{"formula": "bismuth indate", "sg": "Pna2₁", "xc": "r2SCAN meta-GGA", "remark": "without LO-TO splitting", "highest-frequency Γ mode without LO–TO splitting [cm-1]": 595}
{"formula": "boron nitride", "sg": "Fmm2", "xc": "r²SCAN+D4", "remark": "without LO-TO splitting", "highest-frequency Γ mode without LO–TO splitting [cm-1]": 1375, "measured": "BN (hexagonal, AA' stacking, P63/mmc): highest zone-centre phonon = 1366 cm⁻¹ (Raman spectroscopy)"}
{"formula": "brookite (titania)", "xc": "HSE06 hybrid DFT", "remark": "without LO-TO splitting", "highest-frequency Γ mode without LO–TO splitting [cm-1]": 881, "measured": "TiO2 (rutile, P42/mnm): highest zone-centre phonon = 826 cm⁻¹ (Raman)"}
{"formula": "Ba₄TbO(BO₃)₃", "sg": "Cm", "xc": "r2SCAN meta-GGA", "remark": "without LO-TO splitting", "highest-frequency Γ mode without LO–TO splitting [cm-1]": 1308}
{"formula": "gadolinium molybdate", "sg": "C2/c", "xc": "r2SCAN meta-GGA", "remark": "without LO-TO splitting", "highest-frequency Γ mode without LO–TO splitting [cm-1]": 929}
{"formula": "Ca₇MgPt₂₄O₄₈", "sg": "Cmmm", "xc": "r2SCAN meta-GGA", "remark": "without LO-TO splitting", "highest-frequency Γ mode without LO–TO splitting [cm-1]": 728}
{"formula": "ordered Cd₀.₅Zn₀.₅Te₀.₂₅Se₀.₇₅", "sg": "C2", "xc": "HSEsol", "remark": "without LO-TO splitting", "highest-frequency Γ mode without LO–TO splitting [cm-1]": 215}
{"formula": "Y₃BiO₆", "sg": "R-3", "xc": "r2SCAN meta-GGA", "remark": "without LO-TO splitting", "highest-frequency Γ mode without LO–TO splitting [cm-1]": 576}
{"formula": "Sc₂Si₃O₉", "sg": "P6₃/mcm", "xc": "r2SCAN meta-GGA", "remark": "without LO-TO splitting", "highest-frequency Γ mode without LO–TO splitting [cm-1]": 1120}
{"formula": "Y2O2(O2)", "sg": "C2/m", "xc": "HSE06 hybrid DFT", "remark": "without LO-TO splitting", "highest-frequency Γ mode without LO–TO splitting [cm-1]": 989}
{"formula": "Y3ScO6", "sg": "R-3", "xc": "r2SCAN meta-GGA", "remark": "without LO-TO splitting", "highest-frequency Γ mode without LO–TO splitting [cm-1]": 636}
{"formula": "murdochite-type Ni₆MnO₈", "xc": "r²SCAN+U", "remark": "without LO-TO splitting", "highest-frequency Γ mode without LO–TO splitting [cm-1]": 598}
{"formula": "ordered Hf₀.₇₅Zr₀.₂₅O₂", "sg": "P-1", "xc": "HSE06 hybrid DFT", "remark": "without LO-TO splitting", "highest-frequency Γ mode without LO–TO splitting [cm-1]": 771}
{"formula": "ScAlCO", "sg": "P63mc", "xc": "r2SCAN meta-GGA", "remark": "without LO-TO splitting", "highest-frequency Γ mode without LO–TO splitting [cm-1]": 829}
{"formula": "magnesium zirconium trioxide", "sg": "R3c", "xc": "HSE06 hybrid DFT", "remark": "without LO-TO splitting", "highest-frequency Γ mode without LO–TO splitting [cm-1]": 752}
{"formula": "Ba7MgW8O32", "sg": "P1", "xc": "B3LYP", "remark": "without LO-TO splitting", "highest-frequency Γ mode without LO–TO splitting [cm-1]": 952}
{"formula": "Ba6La2Ga4O15", "sg": "Cc", "xc": "r2SCAN meta-GGA", "remark": "without LO-TO splitting", "highest-frequency Γ mode without LO–TO splitting [cm-1]": 707}
{"formula": "Pb₄Hf₃TeO₁₃", "sg": "R3m", "xc": "r2SCAN meta-GGA", "remark": "without LO-TO splitting", "highest-frequency Γ mode without LO–TO splitting [cm-1]": 806}
{"formula": "CdIn₂GeN₄", "sg": "Pmn2₁", "xc": "r2SCAN meta-GGA", "remark": "without LO-TO splitting", "highest-frequency Γ mode without LO–TO splitting [cm-1]": 714}
{"formula": "Er₂GeO₅", "sg": "C2/c", "xc": "HSE06 hybrid DFT", "remark": "without LO-TO splitting", "highest-frequency Γ mode without LO–TO splitting [cm-1]": 837}
{"formula": "zircon (ZrSiO₄)", "xc": "r2SCAN meta-GGA", "remark": "without LO-TO splitting", "highest-frequency Γ mode without LO–TO splitting [cm-1]": 1011, "measured": "highest zone-centre phonon = 1008 cm⁻¹ (zircon, tetragonal, Raman spectroscopy)"}
{"formula": "BaTa2O6", "sg": "Pbam", "xc": "HSE06 hybrid DFT", "remark": "without LO-TO splitting", "highest-frequency Γ mode without LO–TO splitting [cm-1]": 854}
{"formula": "Hf3SnO8", "sg": "P-1", "xc": "r2SCAN meta-GGA", "remark": "without LO-TO splitting", "highest-frequency Γ mode without LO–TO splitting [cm-1]": 783}
{"formula": "wolframite-type ScNbO4", "sg": "P2/c", "xc": "r2SCAN meta-GGA", "remark": "without LO-TO splitting", "highest-frequency Γ mode without LO–TO splitting [cm-1]": 821}
{"formula": "ordered Sr₀.₂₅Ca₀.₇₅O", "sg": "Pm-3m", "xc": "r2SCAN meta-GGA", "remark": "without LO-TO splitting", "highest-frequency Γ mode without LO–TO splitting [cm-1]": 406}
{"formula": "TbCOB", "sg": "Cm", "xc": "r2SCAN meta-GGA", "remark": "without LO-TO splitting", "highest-frequency Γ mode without LO–TO splitting [cm-1]": 1359}
{"formula": "ilmenite-type magnesium metagermanate", "xc": "HSE06 hybrid DFT", "remark": "without LO-TO splitting", "highest-frequency Γ mode without LO–TO splitting [cm-1]": 724, "measured": "highest zone-centre phonon = 719 cm⁻¹ (powder, 293 K, Raman spectroscopy)"}
{"formula": "LaY3O6", "sg": "Ia-3", "xc": "HSE06 hybrid DFT", "remark": "without LO-TO splitting", "highest-frequency Γ mode without LO–TO splitting [cm-1]": 576}
{"formula": "InVO4", "sg": "Cmcm", "xc": "r2SCAN meta-GGA", "remark": "without LO-TO splitting", "highest-frequency Γ mode without LO–TO splitting [cm-1]": 943, "measured": "highest zone-centre phonon = 918 cm⁻¹ (Raman)"}
{"formula": "spinel zinc gallium oxide", "xc": "r2SCAN meta-GGA", "remark": "without LO-TO splitting", "highest-frequency Γ mode without LO–TO splitting [cm-1]": 709, "measured": "highest zone-centre phonon = 706 cm⁻¹ (powder, Raman)"}
{"formula": "HfO2", "sg": "Pca21", "xc": "r2SCAN meta-GGA", "remark": "without LO-TO splitting", "highest-frequency Γ mode without LO–TO splitting [cm-1]": 741, "measured": "HfO2 (P21/c): highest zone-centre phonon = 773 cm⁻¹ (Raman scattering)"}
{"formula": "dreyerite (bismuth orthovanadate)", "xc": "r²SCANh", "remark": "without LO-TO splitting", "highest-frequency Γ mode without LO–TO splitting [cm-1]": 897, "measured": "highest zone-centre phonon = 858 cm⁻¹ (Raman)"}